According to r2SCAN meta-GGA, hexagonal perovskite Ba5Ta4O15 has a density of 7.94 g/cm³, an energy above competing phases of -41 meV/atom and a cohesive energy of 6.84 eV/atom. According to r2SCAN meta-GGA, Pr2WC2 [P42/mnm] (remark: 4f moments left out) has a net magnetic moment of 0.00 μB per atom. At the r2SCAN meta-GGA level, orthorhombic Ta3BN2 [Immm, #71] shows a density of 14.46 g/cm³, an energy above competing phases of 231 meV/atom, a cohesive energy of 7.53 eV/atom and a states at Fermi level of 0.29 per eV per atom. At the r²SCAN+rVV10 level, zinc-blende CdTe [F-43m] shows a lattice thermal conductivity along a at 300 K by the Boltzmann equation in r2SCAN of 5.39 W/(m K), a lattice thermal conductivity along b at 300 K by the Boltzmann equation in r2SCAN of 5.39 W/(m K), a lattice thermal conductivity along c at 300 K by the Boltzmann equation in r2SCAN of 5.39 W/(m K), a free path beyond which half of the heat is carried at 300 K by the Boltzmann equation in r2SCAN of 147.9 nm, a mean lattice thermal conductivity with one isotope of each element at 300 K by the Boltzmann equation in r2SCAN of 5.52 W/(m K) and a share of the heat-carrying phonons' scattering that is by four-phonon collisions at 300 K by the Boltzmann equation in r2SCAN of 36.6 %. In the lab, CdTe (F-43m) shows a thermal conductivity of 5.714 W/(m K) (295 K, photopyroelectric) and a thermal conductivity of 0.06 W/(cm K) (300 K).